Simulation summary

Pd, -1.2% uniaxial strain parallel to [001]; r2SCAN; density of states N(E) averaged over approximately E_F ± 0.2 eV: 2.049 states/eV per atom; mean Fermi velocity ⟨v_F⟩: 2.932 10⁵ m/s; isotropically averaged Drude plasma energy: 7.304 eV; free-carrier plasma energy in the ab plane: 7.304 eV; ħω_p,c: 7.304 eV; ρ × λ (directional average): 4.405 10⁻¹⁶ Ω m² [experimental value: unstrained Pd (Fm-3m): plasma energy 5.46 eV (Drude fit by eye to infrared optical constants), plasma energy 5.67 eV (from infrared Drude fit, optical)]
A15 IrV3 (Pm-3n, No. 223); LAK; density of states N(E) averaged over approximately E_F ± 0.2 eV: 0.446 states/eV per atom
tetragonal CuIr (P4/mmm, No. 123); PBEsol; density of states N(E) averaged over approximately E_F ± 0.2 eV: 1.484 states/eV per atom; mean Fermi velocity ⟨v_F⟩: 3.483 10⁵ m/s; modulus of rigidity (Hill average): 84.04 GPa; Hill Young's modulus E_H: 227.9 GPa; second-order elastic constant C11: 408.7 GPa; second-order elastic constant C12: 206.1 GPa
LaIr2 (Fd-3m); LDA; density of states N(E) averaged over approximately E_F ± 0.2 eV: 0.533 states/eV per atom
trigonal AlCu (P3m1, No. 156); PBE; density of states N(E) averaged over approximately E_F ± 0.2 eV: 0.288 states/eV per atom; mean Fermi velocity ⟨v_F⟩: 8.182 10⁵ m/s
tetragonal TaHfCN (P4/mmm, No. 123); PBE; density of states N(E) averaged over approximately E_F ± 0.2 eV: 0.313 states/eV per atom; mean Fermi velocity ⟨v_F⟩: 9.099 10⁵ m/s
hexagonal Nb2VN3 (P-6m2, No. 187); PBE; density of states N(E) averaged over approximately E_F ± 0.2 eV: 0.143 states/eV per atom
cubic WNb (Pm-3m, No. 221); PBEsol; density of states N(E) averaged over approximately E_F ± 0.2 eV: 0.578 states/eV per atom; mean Fermi velocity ⟨v_F⟩: 8.311 10⁵ m/s; isotropically averaged Drude plasma energy: 8.364 eV; ρ × λ (directional average): 6.644 10⁻¹⁶ Ω m²